Computed values

formula  symmetry  system  measured  method  compression modulus [GPa]
tetragonal ordered Mg₀.₅Cd₀.₅Se  I4̄2d, no. 122  -  -  DFT-LDA  58
HgZn4S5  I-4m2  -  -  MACE-MPA-0 (machine-learned potential)  66
tetragonal MgLa₂SiO₆  P4/mmm, no. 123  -  -  SevenNet-l3i5 (machine-learned potential)  178
B2 MgY  -  started as Pmma  bulk modulus 42 GPa (Voigt average from measured stiffnesses)  r²SCAN  44
orthorhombic LaYAl₂O₆  Imm2, no. 44  -  -  GGA-PBE  183
hexagonal AlBNSb  P6̄m2, no. 187  -  -  PBE+D3(BJ)  70
cubic TaWMoAl  F4̄3m, no. 216  -  -  EAM (force field)  206
altaite (PbTe)  -  -  bulk modulus 38.9 GPa (6-coordinated)  r²SCAN  42
HfTiVN3  P3m1  -  -  PET-OMAD-S (machine-learned potential)  261
HfSi3C2Ge2  P3m1  -  -  PET-MAD-S 1.6 (machine-learned potential)  139
Mo  Im-3m  -  bulk modulus 260.7 GPa (ultrasonic interferometry)  r2SCAN+rVV10  279
GaAlP2  R3m  on the lattice of GaAlAs2  -  PET-OMat-S+D3(BJ) (machine-learned potential)  47